When AlInS₂ (space group Cm) is calculated with r2SCAN+rVV10, the V/N is 23.9 Å³ per atom.
When Ga₅PAs₄ (space group R3m) is calculated with r²SCAN, the a-axis lattice constant is 3.977 Å, the c-axis length is 48.69 Å, the density is 5.074 g/cm^3 and the average nearest-neighbour interatomic distance is 2.423 Å.
When Mo₂HfTaP₄ (space group Pmm2) is calculated with HSE, the formation energy per atom is -0.94 eV per atom.
When AlGa₂PSb₂ (space group Imm2) (lattice parameters set to Ga₂AlPAs₂ values) is calculated with PBEsol+D3(BJ), the theoretical energy gap is 0.27 eV.
When MnAl (space group Pm-3m) (+2% biaxial strain in the (111) plane, other dimensions held) is calculated with PBEsol+DMFT, the maximum dynamically screened moment of a d shell in the paramagnetic state is 2.716 μB and the largest instantaneous d-shell moment m_inst is 3.067 μB.
We ran LDA on Bi₂BaS₄ (space group Cmcm) and found that its conduction-band effective mass is 0.25 m₀.
When H₆O₂ICl (space group R3m) is calculated with optB88-vdW (remark: doubtful: it relaxed to a cell whose proportions differ from the given one's by over 8%), the lowest optical-branch frequency at the BZ center (negative for an imaginary mode) is 88.78 cm-1.
When Ta₂CB (space group P6̄m2) is calculated with MACE-MPA-0 (machine-learned potential) (remark: without LO-TO splitting), the highest phonon wavenumber at q = 0 (without LO–TO splitting) is 512 cm-1.
We ran r2SCANh+SOC on Zn₃MgSe₂Te₂ (space group P3m1) (at 8 GPa) and found that its V/N is 23.7 Å³ per atom.
We ran HLE17 on GaY₃O₆ (space group Cmc2₁) (at 12 GPa) and found that its theoretical energy gap is 5.09 eV. Experiment gives GaY3O6 (Cmc21) at ambient pressure a band gap of 5.49 eV (powder, UV-visible absorption).
We ran r²SCAN on VTaNb (space group Imma) and found that its a-axis lattice constant is 5.108 Å, its lattice parameter b is 5.425 Å, its c-axis length is 7.342 Å, its density is 10.61 g/cm^3, its average nearest-neighbour interatomic distance is 2.732 Å and its shortest Nb nearest-neighbour distance is 3.026 Å.
When Ta2WCN2 (space group Amm2) is calculated with r²SCAN, the formation energy per atom is -0.94 eV per atom.
We ran SevenNet-0 (machine-learned potential) on Zn₂KRbP₂ (space group P3̄m1) and found that its formation energy per atom is -0.47 eV per atom.
We ran LDA on Hf2TiC3 (space group I4/mmm) and found that its near-Fermi-level density of states (DOS, window half-width ≈ 0.2 eV) is 0.142 states/eV per atom.
When Lu₂YF₃Br₆ (space group C2/m) (-1% [001] uniaxial strain) is calculated with r2SCAN+D3(BJ), the total energy per atom referenced to zero strain is 0.319 meV/atom and the tension-positive uniaxial stress is -0.366 GPa.
When AlGaIn₃P₅ (space group Imm2) is calculated with HSE, the theoretical energy gap is 1.93 eV.
We ran LDA on ZrHgCu₂Se₂Te₂ (space group Fmm2) (+1% equibiaxial strain in (100)) and found that its V/N is 25.9 Å³ per atom.
When InHf₂N (space group P6₃/mmc) is calculated with MS-B86bl, the V/N is 16.6 Å³ per atom.
When HgZnCd₂Te₄ (space group Pm) is calculated with OFR2, the reciprocal of the direction-averaged inverse hole effective mass is 0.162 m₀.
We ran PET-OMat-S (machine-learned potential) on CoAs₂O₆ (space group P3̄1m) (remark: not the ground state) and found that its lowest optical-branch frequency at the BZ center (negative for an imaginary mode) is 172.7 cm-1.
When ZnRhTi₂ (space group Fm3̄m) is calculated with LAK (remark: doubtful: it includes the strain energy of another functional's geometry), the formation energy per atom is -0.41 eV per atom.
We ran WC on Mg₂Ba₄Sb₃As (space group Cm) and found that its V/N is 35.8 Å³ per atom.
We ran MS2 on Al₂RuTi (space group P4/mmm) (remark: doubtful: it includes the strain energy of another functional's geometry) and found that its formation energy per atom is -0.53 eV per atom.
We ran r2SCAN+D3(BJ)-ATM on AgScF₄ (space group P4/mmm) and found that its theoretical smallest valence-to-conduction band gap at the same k-point is 3.224 eV.
When ZrMgTeO₆ (space group P312) (+3% biaxial strain in (112̄0), no Poisson relaxation) is calculated with PET-MAD-S 1.6+D3(BJ) (machine-learned potential), the lowest optical-branch frequency at the BZ center (negative for an imaginary mode) is 79.77 cm-1.
We ran vdW-DF3-opt1 on In₃Y₂La (space group P4/mmm) and found that its near-Fermi-level density of states (DOS, window half-width ≈ 0.2 eV) is 0.550 states/eV per atom, its G_VRH is 24.60 GPa, its E_VRH is 65.07 GPa, its elastic stiffness c11 is 71.56 GPa, its elastic stiffness c12 is 55.88 GPa and its elastic stiffness c13 is 54.28 GPa.
We ran vdW-DF-cx on Zr₃S₄Te₂ (space group P3̄m1) (at 3 GPa) and found that its near-Fermi-level density of states (DOS, window half-width ≈ 0.2 eV) is 0.257 states/eV per atom.
We ran HSE on TiW₂Ta₂ (space group C2/m) and found that its formation energy per atom is 0.00 eV per atom.
We ran PET-OMAD-S (machine-learned potential) on Sb3Al2AsN2P2 (space group Cm) and found that its G_VRH is 21.89 GPa, its E_VRH is 53.72 GPa, its Poisson's ratio νH in the Hill approximation is 0.227, its polycrystalline longitudinal sound velocity is 3.649 km s⁻¹, its transverse sound velocity vt of the polycrystalline aggregate is 2.168 km s⁻¹ and its elastic Debye temperature θD is 259.8 K.
We ran SCAN+rVV10 on ZnRhMg (space group I4mm) and found that its V/N is 14.4 Å³ per atom.
When SnCl₄ (tin tetrachloride) (space group C2/c) (at 3 GPa) is calculated with HSE06+D3(BJ), the theoretical energy gap is 4.44 eV.
When TaLuC₂ (space group R3̄m) is calculated with HSE12, the V/N is 12.5 Å³ per atom.